Calculated properties

Within DFT (LDA), Ir3Ni2 (I4/mmm) (on the lattice of Ir3Rh2) is found to have a DOS within ~0.2 eV of E_F of 1.710 states/eV per atom. Within DFT (LDA), hexagonal Fe3TlGe2 (P6/mmm) (remark: not the ground state) is found to have a DOS within ~0.2 eV of E_F of 0.811 states/eV per atom, a spin polarization near E_F of -54.75 % and a maximum spin magnetic moment on a single atom of 1.461 Bohr magnetons. Within vdW-DF-C09, cubic Cu3AsSe4 (P-43m) (uniaxial [001] strain of -2%) is found to have a DOS within ~0.2 eV of E_F of 0.490 states/eV per atom, an elastic strain energy of 0.762 meV per atom and an applied uniaxial stress (σ > 0 for tension) of -0.550 GPa. CaOsCoC2 (I-4m2) was studied in MS-PBEl, where its DOS within ~0.2 eV of E_F equals 0.469 states/eV per atom. orthorhombic Sc3Fe2RuSi3 (Amm2) ((001)-plane biaxial strain: -3.6%) was studied in DFT-PBEsol, where its DOS within ~0.2 eV of E_F equals 0.411 states/eV per atom, its spin polarization near E_F equals 18.75 %, its maximum spin magnetic moment on a single atom equals 0.241 Bohr magnetons, its elastic strain energy equals 34.79 meV per atom and its avg. in-plane stress (+ = tension) equals -10.93 GPa. Nb3Mo3GaGe (R3) was studied in DFT-PBEsol, where its DOS within ~0.2 eV of E_F equals 0.653 states/eV per atom, its G_VRH equals 109.3 GPa, its VRH Young's modulus equals 280.9 GPa, its single-crystal elastic constant C11 equals 358.8 GPa, its single-crystal elastic constant C12 equals 141.5 GPa and its single-crystal elastic constant C13 equals 155.4 GPa. W2MoCo3 (Pmm2) (-2.4% biaxial strain in the (010) plane) was studied in DFT-PBEsol, where its DOS within ~0.2 eV of E_F equals 1.150 states/eV per atom, its elastic strain energy equals 12.03 meV per atom and its avg. in-plane stress (+ = tension) equals -6.491 GPa. Within OFR2, hexagonal ZrCuSi (P6_3/mmc) is found to have a DOS within ~0.2 eV of E_F of 0.447 states/eV per atom. ZrTiIr6 (Fm-3m) was studied in DFT-r2SCAN, where its DOS within ~0.2 eV of E_F equals 0.700 states/eV per atom. tetragonal Ti5Mo3 (P4/mmm) was studied in DFT (LDA), where its DOS within ~0.2 eV of E_F equals 1.549 states/eV per atom. Within DFT-r2SCAN, trigonal Co2AlSn2 (P-3m1) ((10-10)-plane biaxial strain: +1%) is found to have a DOS within ~0.2 eV of E_F of 0.335 states/eV per atom, an elastic strain energy of 2.457 meV per atom and an avg. in-plane stress (+ = tension) of 2.488 GPa. tetragonal In2Ag2Sn3 (I4/mmm) was studied in MS1, where its DOS within ~0.2 eV of E_F equals 0.403 states/eV per atom. As measured, MnCoGe (hexagonal Ni2In-type, P63/mmc) has an ordered moment of 2.4 μB (for Mn, NMR). MnCoGe (I4mm) was studied in LDA (VWN), where its DOS within ~0.2 eV of E_F equals 0.788 states/eV per atom, its mean carrier speed at the Fermi energy equals 2.653 10⁵ m/s, its spin polarization near E_F equals -0.51 % and its maximum spin magnetic moment on a single atom equals 1.916 Bohr magnetons. Within DFT-HSE06, rhombohedral Hf6NO (R-3) is found to have a DOS within ~0.2 eV of E_F of 0.298 states/eV per atom. orthorhombic MnFeCo2Ni4 (Pmm2) (with the lattice vectors of MnFePd2Ni4) was studied in DFT-PBEsol, where its DOS within ~0.2 eV of E_F equals 0.949 states/eV per atom, its spin polarization near E_F equals -46.14 % and its maximum spin magnetic moment on a single atom equals 3.379 Bohr magnetons. Within HSE12s, Zr2Fe2RhPdAl2 (P-4m2) (on the lattice of Ti2Fe2RhPdAl2) is found to have a DOS within ~0.2 eV of E_F of 0.305 states/eV per atom. Within LDA+U, AgInVF6 (F-43m) is found to have a DOS within ~0.2 eV of E_F of 0.893 states/eV per atom, a spin polarization near E_F of 100 % and a maximum spin magnetic moment on a single atom of 1.088 Bohr magnetons. Within r2SCAN+D3(BJ)-ATM, rhombohedral Lu2SnSe (R-3m) is found to have a DOS within ~0.2 eV of E_F of 0.262 states/eV per atom and a mean carrier speed at the Fermi energy of 5.465 10⁵ m/s. rhombohedral Sc2Ti2Ir3 (R-3m) (uniaxial [1-100] strain of +1.5%) was studied in DFT-PBEsol, where its DOS within ~0.2 eV of E_F equals 0.476 states/eV per atom, its elastic strain energy equals 1.996 meV per atom and its applied uniaxial stress (σ > 0 for tension) equals 2.666 GPa. cubic NiSi2 (Fm-3m) ((001)-plane biaxial strain: +1.5%) was studied in DFT-PBEsol, where its DOS within ~0.2 eV of E_F equals 0.299 states/eV per atom, its mean carrier speed at the Fermi energy equals 6.675 10⁵ m/s, its elastic strain energy equals 2.287 meV per atom and its avg. in-plane stress (+ = tension) equals 2.130 GPa. Within AM05, orthorhombic TiGa2 (Cmmm) (uniaxial [010] strain of +2.4%) is found to have a DOS within ~0.2 eV of E_F of 0.438 states/eV per atom. FeMg6Ge2 (P-62m) (-1.5% biaxial strain in the (11-20) plane) was studied in DFT-PBEsol, where its DOS within ~0.2 eV of E_F equals 0.354 states/eV per atom, its spin polarization near E_F equals -10.77 %, its maximum spin magnetic moment on a single atom equals 1.865 Bohr magnetons, its elastic strain energy equals 3.358 meV per atom and its avg. in-plane stress (+ = tension) equals -2.030 GPa. Within rSCAN, cubic Mg2Cu (Fm-3m) is found to have a DOS within ~0.2 eV of E_F of 0.447 states/eV per atom and a mean carrier speed at the Fermi energy of 9.945 10⁵ m/s. monoclinic ordered Cs0.5Rb1.5CuSn (Pm) ((010)-plane biaxial strain: +0.5%) was studied in DFT-PBEsol, where its DOS within ~0.2 eV of E_F equals 0.708 states/eV per atom, its elastic strain energy equals 0.117 meV per atom and its avg. in-plane stress (+ = tension) equals 0.134 GPa. tetragonal ordered Zr0.5Ti0.5PtPd2 (P4/mmm) was studied in DFT-r2SCAN, where its DOS within ~0.2 eV of E_F equals 0.319 states/eV per atom. Within DFT-r2SCAN, trigonal In4Bi (P-3m1) ([0001]–[11-20] shear strain: +2.4%) is found to have a DOS within ~0.2 eV of E_F of 0.406 states/eV per atom, an elastic strain energy of 0.565 meV per atom and a σ_shear of 0.249 GPa. Within HSE12s+SOC, orthorhombic ScHfAu4Si2 (Amm2) ((001)-plane biaxial strain: -1.6%) is found to have a DOS within ~0.2 eV of E_F of 0.214 states/eV per atom. Within DFT (LDA), monoclinic Pt2Pd2Fe5 (C2/m) is found to have a DOS within ~0.2 eV of E_F of 0.929 states/eV per atom, a spin polarization near E_F of -49.76 % and a maximum spin magnetic moment on a single atom of 2.777 Bohr magnetons. Within HISS, trigonal Au5Ag4Sb (P3m1) is found to have a DOS within ~0.2 eV of E_F of 0.207 states/eV per atom. cubic Rh7Ag (Fm-3m) ((001)-plane biaxial strain: +2.4%) was studied in DFT-r2SCAN, where its DOS within ~0.2 eV of E_F equals 1.500 states/eV per atom, its elastic strain energy equals 16.19 meV per atom and its avg. in-plane stress (+ = tension) equals 7.263 GPa. CoPtNi2 (I-4m2) was studied in rev-vdW-DF2, where its DOS within ~0.2 eV of E_F equals 1.288 states/eV per atom, its mean carrier speed at the Fermi energy equals 2.575 10⁵ m/s, its spin polarization near E_F equals -64.96 % and its maximum spin magnetic moment on a single atom equals 1.754 Bohr magnetons. Within DFT-HSE06, rhombohedral Ga4N3P (R3m) (under 8 GPa pressure) is found to have a DOS within ~0.2 eV of E_F of 0.032 states/eV per atom.